Simulation summary

Within DFT-PBEsol, PdNiGeSi (Pmn2_1) is found to have a ΔHf of -0.48 eV atom⁻¹.

AlFeLa2O6 (P4/mmm) was studied in PET-OMat-S (machine-learned potential), where its shear modulus (VRH average) equals 108.9 GPa, its polycrystalline Young's modulus (Hill) equals 254.4 GPa, its single-crystal elastic constant C11 equals 253.9 GPa, its single-crystal elastic constant C12 equals 65.19 GPa, its single-crystal elastic constant C13 equals 60.63 GPa and its single-crystal elastic constant C33 equals 270.5 GPa.

tungsten mononitride (P6_3/mmc) was studied in DFT-PBEsol, where its density equals 16.48 g/cc, its avg. NN distance rNN equals 2.177 Å, its a-axis lattice constant equals 2.828 Å, its cell parameter along the c axis equals 5.758 Å and its average of the 6 shortest interatomic distances from the W site equals 2.177 Å. Measurements on WN (phase not stated) find a density of 15940 kg/m³.

A nanosheet of Hf2S3Se (+3% in-plane uniaxial strain perpendicular to the shortest lattice vector, other dimensions fixed) was studied in RPBE, where its E_strained − E_unstrained equals 7.672 meV atom⁻¹ and its uniaxial stress (tension positive) equals 2.086 N/m.

Within DFT-PBEsol, rock-salt BaSe (Fm-3m) (at 0.5 GPa) is found to have an atomic volume of 34.9 Å³/atom. Measurements on BaSe (Fm-3m) at ambient pressure find a volume of 35.94 Å³/atom (diffraction).

Within DFT-PBE, Ge2SiN4 (R3m) (+1.5% biaxial strain in the (0001) plane) is found to have an atomic volume of 9.9 Å³/atom.

Within DFT-PBE, vanadium dioxide(R) (spin polarization neglected) (remark: doubtful: it includes the strain energy of another functional's geometry) is found to have an energy relative to the ferromagnetically initialized configuration of 81.23 meV per V atom.

SnSi4C5 (R3m) (+2.4% biaxial strain parallel to (11-20)) was studied in DFT-PBEsol, where its atomic volume equals 11.9 Å³/atom.

AlGa6InN8 (P-42m) (+2.4% biaxial strain parallel to (001)) was studied in DFT-PBE, where its a-axis lattice constant equals 4.703 Å, its cell parameter along the c axis equals 8.926 Å, its density equals 5.653 g/cc, its avg. NN distance rNN equals 1.977 Å, its minimum first-shell distance around N equals 1.922 Å and its distance from nitrogen to the furthest atom in its first coordination sphere equals 2.150 Å.

CoAl2 (P4/mmm) was studied in DFT (r2SCAN), where its density equals 4.285 g/cc, its avg. NN distance rNN equals 2.427 Å, its a-axis lattice constant equals 4.081 Å, its cell parameter along the c axis equals 2.627 Å and its average of the 10 shortest interatomic distances from the Co site equals 2.467 Å.

FeCs2S2 (Ibam) was studied in revPBE, where its calculated energy gap equals 0.66 eV.

Within DFT-PBE, calcium telluride (P6_3/mmc) is found to have a calculated energy gap of 1.65 eV. When CaTe (Fm-3m) is measured, the optical gap is 4.1 eV.

VWO4 (Cmmm) was studied in hybrid DFT (HSE06), where its maximum spin magnetic moment on a single atom equals 1.532 μ_B.

Within r²SCAN+D3(BJ), ReMoS2Se2 (P-6m2) is found to have a mean density of states in a window of roughly ±0.2 eV centred on EF of 0.469 states/eV per atom.

M-yttrium tantalate (C2/c) was studied in HSE06@PBE, where its calculated energy gap equals 5.89 eV. Experimentally, it has an optical gap of 5.0 eV (single crystal, absorption edge from Tauc plots of polarized transmittance).

InAg3Au (R3m) (biaxially strained by +1.5% in the (0001) plane, cell otherwise fixed) was studied in DFT (r2SCAN), where its mean in-plane stress σ∥ (positive = tensile) equals 2.609 GPa.

Within DFT-PBEsol, ZnCdSeTe (R3m) (ε = +1.5% along [1-100], all other strain components zero) is found to have a lowest zone-centre optic mode frequency (negative when imaginary) of 38.46 1/cm.

Within HSE06@PBE, Bi2OTe2 (P4/nmm) (with the lattice vectors of Bi2OSe2) is found to have a calculated energy gap of 0.56 eV.

Cu4Mg3O7 (R3m) was studied in MACE-MPA-0 (machine-learned potential), where its shear modulus (VRH average) equals 24.11 GPa, its polycrystalline Young's modulus (Hill) equals 67.82 GPa, its single-crystal elastic constant C11 equals 179.7 GPa, its single-crystal elastic constant C12 equals 106.7 GPa, its single-crystal elastic constant C13 equals 84.87 GPa and its single-crystal elastic constant C33 equals 179.1 GPa.

Within r²SCAN+D3(BJ)-ATM, TiZrSr2O6 (I4/m) (ε = +1% along [001], all other strain components zero) is found to have a calculated energy gap of 3.08 eV.

ScBi2FeO6 (R3) (+0.75% uniaxial strain along [0001]) was studied in DFT-PBEsol (remark: not the ground state), where its maximum spin magnetic moment on a single atom equals 3.682 μ_B, its E_strained − E_unstrained equals 0.260 meV atom⁻¹ and its axial stress under uniaxial loading (tensile positive) equals 0.864 GPa.

Within SCAN, AlGaPSb (Pmm2) is found to have an electron effective mass m* of 0.16 m_e.

Within DFT-PBE, Ti6GaPb (Pm-3) is found to have a ΔHf of -0.17 eV atom⁻¹.

Within PBE+U, CrLaCaO4 (Cmcm) is found to have a maximum spin magnetic moment on a single atom of 2.850 μ_B.

Within optB88-vdW, TiWS2Te2 (P-6m2) (remark: without LO-TO splitting) is found to have a highest-frequency Γ mode without LO–TO splitting of 387 1/cm.

Within DFT (LDA), ZnO (P4/mmm) (-2% biaxial strain in the (001) plane) is found to have an atomic volume of 12.8 Å³/atom. As measured, unstrained ZnO (P63mc) has a volume of 11.90 Å³/atom (293 K, diffraction).

Hg8S7Se (P3m1) was studied in DFT (LDA), where its density equals 7.888 g/cc, its avg. NN distance rNN equals 2.527 Å, its a-axis lattice constant equals 4.139 Å, its cell parameter along the c axis equals 27.07 Å and its average of the 4 shortest interatomic distances from the Hg site equals 2.536 Å.

Within DFT (r2SCAN), ZrTaCN (P4/mmm) (+0.8% uniaxial strain along [001]) is found to have an a-axis lattice constant of 3.184 Å, a cell parameter along the c axis of 4.612 Å, a density of 10.59 g/cc, an avg. NN distance rNN of 2.251 Å, a minimum first-shell distance around C of 2.251 Å and a distance from carbon to the furthest atom in its first coordination sphere of 2.306 Å.

alpha-tungsten monoboride (ε_[110] = -3%, uniaxial) was studied in DFT (r2SCAN), where its average strain perpendicular to the loading direction equals 0.742 %.

CuLi2Br3 (P-3m1) was studied in PET-OMat-S (machine-learned potential), where its atomic volume equals 20.4 Å³/atom.

HfGeSi4N8 (I-4) (-1.5% biaxial strain parallel to (001)) was studied in GFN1-xTB (tight binding), where its atomic volume equals 11.2 Å³/atom.

Within DFT-PBEsol, FeZnO2 (P-6m2) (remark: not the ground state) is found to have a ΔHf of -1.08 eV atom⁻¹.